| Crystal | Symmetry | Case | experiment | Functional | Remark | Result |
|---|---|---|---|---|---|---|
| Rb2GeH5F | I4mm | - | - | PBEsol | - | harmonic mean of the directional hole effective masses 1.095 m_0 |
| MoAg2Co | Cmcm | - | - | PBEsol | - | density 10.40 g cm⁻³; average nearest-neighbor distance 2.509 Å; unit-cell parameter a 5.135 Å; cell parameter along the b axis 10.69 Å; unit cell dimension c 4.310 Å; average of the 12 shortest interatomic distances from the Ag site 2.802 Å |
| CuPd2Sn | P4/mmm | pressure: 2 GPa | - | r²SCAN | - | density of states within about 0.2 eV of the Fermi energy 0.388 states/eV per atom; average Fermi velocity 7.112 10⁵ m/s |
| C6H8O4 | P1 | +3.6% (010) biaxial strain | unstrained C6H8O4 (P1): volume 9.21 Å³/atom (293 K, diffraction) | PET-OMAD-S+D3(BJ) (machine-learned potential) | - | average volume per atom 8.8 Å³ per atom |
| vanadium monoselenide | P63/mmc | +2.4% (10-10) biaxial strain | - | WC | not the ground state | density of states within about 0.2 eV of the Fermi energy 0.994 states/eV per atom; average Fermi velocity 2.129 10⁵ m/s; near-EF spin polarization 59.36 %; largest local spin magnetic moment μ_spin 2.309 Bohr magnetons |
| Sr3SiN3 | R-3 | - | - | TASK | - | electron band mass 1.27 m_0 |
| RbSe4TlY2 | P-6m2 | -1% (11-20) biaxial strain | - | SG4 | - | ΔE vs. the undeformed cell 1.498 meV atom⁻¹; average in-plane normal stress (+ tensile, − compressive) -0.799 GPa |
| ordered GaAs0.75P0.25 | P-43m | - | - | r²SCAN | - | average volume per atom 22.1 Å³ per atom |
| L10 CoPt | P4/mmm | spins 120° spiral | CoPt (P4/mmm): net moment 1.2 μB/atom | LDA | - | magnetization M 0.00 μB per atom |
| CuIn5 | Cmmm | - | - | r²SCAN | - | density 7.580 g cm⁻³; average nearest-neighbor distance 2.991 Å; unit-cell parameter a 4.277 Å; cell parameter along the b axis 13.36 Å; unit cell dimension c 4.889 Å; average of the 12 shortest interatomic distances from the Cu site 3.150 Å |
| N3ScW | R3c | constrained to the YWN3 lattice | - | HSE06 | - | computed electronic band gap 2.38 eV |
| C2N2Se | Pbca | constrained to the C2N2S lattice | - | LDA | - | harmonic mean of the directional hole effective masses 1.739 m_0 |
| niobium carbide | Immm | constrained to the NbB lattice | - | LDA | - | density of states within about 0.4 eV of the Fermi energy 0.406 states/eV per atom |
| manganese gallium selenide | I-4 | +1% [001] uniaxial strain | unstrained MnGa2Se4 (I-4): ordered moment 4.8 μB (for Mn, neutron powder diffraction at 4.2 and 3 K) | WC | - | largest local spin magnetic moment μ_spin 4.190 Bohr magnetons |
| S6SnZr2 | P-3m1 | -1.2% (0001) biaxial strain | - | HSE06+D3 | - | computed minimum vertical band gap 2.405 eV; harmonic mean of the directional hole effective masses 0.404 m_0; ΔE vs. the undeformed cell 3.613 meV atom⁻¹; average in-plane normal stress (+ tensile, − compressive) -2.033 GPa |
| Ta5Ag3 | C2/m | -0.8% biaxial strain in the (010) plane | - | EAM (force field) | - | ΔE vs. the undeformed cell 1.760 meV atom⁻¹; average in-plane normal stress (+ tensile, − compressive) -1.956 GPa |